First-principles data

## Zn6SSe2Te3 [Pm, #6]
HSE06 hybrid DFT results
calculated band gap: 1.93 eV

## NbRu2Al [Fm-3m, #225]
r²SCAN+rVV10 results
density of electronic states g(E) within roughly 0.2 eV on either side of the Fermi level: 0.046 states/eV per atom

## Hg2Cd2S3Se [P3m1, #156]
PET-OMat-S (machine-learned potential) results
G_VRH: 15.75 GPa
Young's modulus E in the Hill approximation: 42.68 GPa
single-crystal elastic constant C11: 70.61 GPa
single-crystal elastic constant C12: 41.00 GPa
single-crystal elastic constant C13: 34.33 GPa
single-crystal elastic constant C33: 80.37 GPa

## As2SSe2 [R-3m, #166]
optB86b-vdW results
hole eff. mass (directional harmonic avg.): 0.216 mₑ

## CsNaPH [P3m1, #156]
DFT (PBEsol) results
formation energy from the elements: -0.35 eV atom⁻¹

## V4C2AsSe [P-6m2, #187]
r2SCAN meta-GGA results
formation energy from the elements: -0.66 eV atom⁻¹

## ScInAl2N4 [P-4m2, #115], ε_biax = -2.4% in the (100) plane
r2SCAN meta-GGA results
softest optical mode frequency at q = 0 (negative if unstable): 114.6 cm^-1
lattice thermal conductivity (κxx + κyy + κzz)/3 at room temperature: 66.62 W/m-K
lattice thermal conductivity perpendicular to the c axis at room temperature: 86.99 W/m-K
κL along the c axis at room temperature: 25.88 W/m-K
mean phonon thermal conductivity κph at room temperature, excluding phonon-isotope scattering: 66.88 W/m-K

## zinc-blende cadmium(II) telluride [F-43m, #216], ε_biax = +1% in the (110) plane
PET-OMAD-S+D3(BJ) (machine-learned potential) results
strain energy per atom: 1.404 meV atom⁻¹
direction-averaged in-plane stress σip (positive for tension): 0.668 GPa

## Ga5P2Sb3 [R3m, #160]
DFT (PBEsol) results
K0: 60 GPa

## Mg2Sb2Se3SI2 [Cm]
r2SCAN meta-GGA results
mean nearest-neighbour (NN) distance of selenium for a coordination number of 4: 2.827 Å
mean nearest-neighbour (NN) distance of sulfur for a coordination number of 4: 2.623 Å

## CaSn2Te3 [P-3m1, #164]
r2SCAN meta-GGA results
hole eff. mass (directional harmonic avg.): 0.129 mₑ

## SbRhF6 [R-3, #148]
r2SCAN meta-GGA results
unit-cell edge length c: 14.69 Å
calculated density: 4.817 g/cm3
average distance from each atom to its closest neighbor: 2.013 Å

## TaRhCoCu [F-43m, #216]
HISS results
softest optical mode frequency at q = 0 (negative if unstable): 176.3 cm^-1

## In2Al4N3As3 [P3m1]
HSE06 hybrid DFT results
V/N: 17.8 Å3/atom

## SrAl2H2 [P-3m1, #164], at the lattice parameters of SrGa2H2
r2SCAN meta-GGA results
remark: doubtful
intraband plasma frequency ωp (E ∥ c): 1.627 eV
ρλ figure of merit for c-axis transport: 105.4 10⁻¹⁶ Ω m²

## AgPt [P4/nmm]
vdW-DF-cx results
V/N: 15.9 Å3/atom

## Ni4Au [C2/m, #12], at the lattice parameters of Pt4Au
PBEsol+DMFT results
calculated band gap: 0.00 eV

## WAu5 [Cmmm, #65], at the lattice parameters of WIr5
r2SCAN meta-GGA results
remark: without LO-TO splitting
maximum zone-center phonon frequency (no LO-TO splitting): 221 cm^-1

## Nb2V3Al [R-3m]
HSE06 hybrid DFT results
V/N: 15.0 Å3/atom

## SrPdAg4 [P-6m2, #187]
DFT (PBEsol) results
density of electronic states g(E) within roughly 0.2 eV on either side of the Fermi level: 0.290 states/eV per atom

## La4S2TeSeH4 [C2/m, #12], ε_biax = +1.5% in the (010) plane
DFT (PBEsol) results
strain energy per atom: 4.055 meV atom⁻¹
direction-averaged in-plane stress σip (positive for tension): 2.247 GPa

## double perovskite cesium sodium indium chloride
r2SCAN meta-GGA results
calculated band gap: 3.73 eV
experiment: optical gap = 4.9 eV (powder, UV-vis absorption)

## Mg2ScAl3O8 [Cm, #8]
DFT (PBEsol) results
K0: 191 GPa

## TiSi2C3 [P63mc, #186], +1% strain applied along the [0001] axis
DFT (PBEsol) results
strain energy per atom: 1.317 meV atom⁻¹
σ_uniaxial (tensile > 0): 3.838 GPa